We ran PBE0 on rhombohedral lanthanum aluminate(11-20) (space group #167) (10.7 Å slab) and found that its valence band maximum below the vacuum level is 7.6 eV.
We ran PBE0@PBE on an isolated sheet of Li3AuH4O4 (space group #8) (2 layers thick) (remark: doubtful) and found that its electron affinity is 3.0 eV.
We ran PBE on In2Al2AsPSb2 (space group #6) and found that its ΔHf is -0.2 eV per atom.
We ran PBE on RuCo5Ni (space group #8) and found that its magnetic moment is 1.2 Bohr magnetons per atom.
In the lab, BiOBr (P4/nmm) shows a volume of 20.64 Å³/atom (diffraction). When bismuth oxybromide (space group #62) is calculated with SevenNet-0 (machine-learned potential), the mean atomic volume is 23 A^3/atom.
We ran PET-OMat-S (machine-learned potential) on SnGeSSe(11-20) (space group #160) (6.0 Å slab) and found that its surface energy is 0.3 J m-2.
We ran rev-vdW-DF2 on an isolated sheet of SnGe3AsS2Cl (space group #6) (1-layer-thick film) (remark: doubtful) and found that its electron affinity is 4.2 eV.
We ran PBE on Hf substituting for Mo in WMoCuAl5 (space group P4/mmm) (1 in 4) and found that its near-Fermi-level density of states (DOS, window half-width ≈ 0.4 eV) is 0.263 states/eV per atom.
When CoAg(11-20) (space group #187) (5.3 Å slab) is calculated with PBEsol, the magnetic moment is 0.9 Bohr magnetons per atom.
When the (11-20) surface of ScInN2 (space group P3m1) (8.9 Å film) is calculated with r²SCAN+D3(BJ)-ATM, the electron affinity is 3.2 eV.
When a neutral Sn vacancy (V_Sn) (site 5 of 11) in Os3Sn15O14 (space group #8) (32-atom supercell, elemental reference states) is calculated with r²SCAN+D3(BJ)-ATM (remark: doubtful: it includes the strain energy of another functional's geometry), the defect formation energy is 5.1 eV.
We ran LAK on a neutral Ta-on-Nb antisite (Ta_Nb) in TaNbO5 (space group #11) (28-atom supercell, elemental reference states) (remark: doubtful: it includes the strain energy of another functional's geometry) and found that its defect formation energy is -0.7 eV.
When a neutral P vacancy (V_P) (next to 4 Al) in InAl4P2As3 (space group #160) (30-atom simulation cell) is calculated with PBEsol (remark: doubtful: the moment doesn't fit the electron count, so bands are partly filled on this k-mesh), the total magnetic moment per cell is 0.877 μB and the largest atomic spin magnetic moment is 0.051 μB.
We ran revPBE on Ga2ScInO6 (space group R3) and found that its computed bandgap is 3.0 eV.
When CoCu3(110) (space group #123) (3.5 Å slab) is calculated with MACE-MPA-0 (machine-learned potential), the surface energy is 1.6 J m-2.
When Li4C2PN3 (space group Amm2) is calculated with vdW-DF-cx, the mean atomic volume is 15 A^3/atom.
We ran SCAN on Nb2WMo2 (space group #42) and found that its near-Fermi-level density of states (DOS, window half-width ≈ 0.4 eV) is 0.597 states/eV per atom.
We ran LDA on a neutral Ge vacancy (site 6 of 9) in Ge3Si (space group Cm) (36-atom cell) (remark: doubtful) and found that its total magnetic moment per cell is 0.238 μB and its largest atomic spin magnetic moment is 0.035 μB.
We ran r²SCAN+rVV10 on a neutral Zr vacancy (V_Zr) in ordered Hf0.5Zr0.5O2 (space group #115) (24-atom supercell, elemental reference states) (remark: doubtful: it includes the strain energy of another functional's geometry) and found that its defect formation energy is 17.2 eV.
We ran PBEsol on Fe4Co (space group #12) (remark: doubtful) and found that its mean atomic volume is 10 A^3/atom.
We ran HSE06 on YScN2(110) (space group #123) (9.4 Å slab) and found that its electron affinity is 2.6 eV.
We ran LDA on TiSn2Se6 (space group #12) and found that its near-Fermi-level density of states (DOS, window half-width ≈ 0.2 eV) is 0.321 states/eV per atom.
When Si2CGe(11-20) (space group #156) (5.3 Å slab) is calculated with PBE, the surface energy is 1.0 J m-2.
When Zr on the Ti site (Zr_Ti) in Ti2CuAl (space group #65) (25% Zr doping) is calculated with WC, the near-Fermi-level density of states (DOS, window half-width ≈ 0.4 eV) is 0.926 states/eV per atom.
We ran LDA on a neutral Te vacancy (V_Te) (3-fold site) in MnBi2Te4 (space group #166) ((0001)-oriented, in-plane biaxial strain of +3%, supercell size 28 atoms) and found that its total magnetic moment per cell is 20 μB and its largest atomic spin magnetic moment is 4.660 μB.
We ran r²SCAN+D3(BJ) on a neutral Ta vacancy in HfTaSe4 (space group P-3m1) (24-atom cell, from the pure elements) and found that its defect formation energy is 3.2 eV.
We ran HSEsol on an isolated sheet of ordered InSe0.5S0.5 (space group #164) (2 layers thick) and found that its computed bandgap is 2.0 eV.
When the (110) surface of CrTaO4 (space group I41md) (7.0 Å film) is calculated with HSE06, the electron affinity is 4.5 eV.
As measured, bulk BAs (cubic (zinc blende), F-43m) has a band gap of 1.82 eV (single crystal, 300 K, UV-visible absorption). We ran HSE06 on a sheet of BAs (space group Fmm2) (4 layers) and found that its computed bandgap is 0.6 eV.
We ran PBE+D3(BJ) on an isolated sheet of LaOBiS2 (space group #129) (2 layers thick) and found that its average nearest-neighbor distance ⟨dNN⟩ is 2.515 Å, its out-of-plane distance between the outermost atoms is 24.83 Å and its mean interlayer distance is 13.91 Å.
When silver copper sulfide(100) (space group #63) (7.8 Å slab) is calculated with HSE06, the valence band maximum below the vacuum level is 6.3 eV.
In the lab, HfO2 (phase not stated) shows an electron affinity of 2.5 eV. When hafnium oxide(100) (space group #137) (7.2 Å slab) is calculated with PBEsol, the electron affinity is 2.2 eV.